Calculated properties

When Ca (Fm-3m) is measured, the volume is 43.93 Å³/atom (298 K, diffraction). We ran OFR2 on hcp Ca [P63/mmc] and found that its average volume per atom is 41.5 Å³ per atom.
When Ti2TaMo3 [P2/m, #10] is calculated with DFT-PBEsol, the average volume per atom is 15.7 Å³ per atom.